Within SevenNet-l3i5 (machine-learned potential), VF2 (P42/mnm) is found to have an atomic volume of 13.2 Å^3/atom. Experiment gives it a volume of 12.44 Å³/atom (diffraction).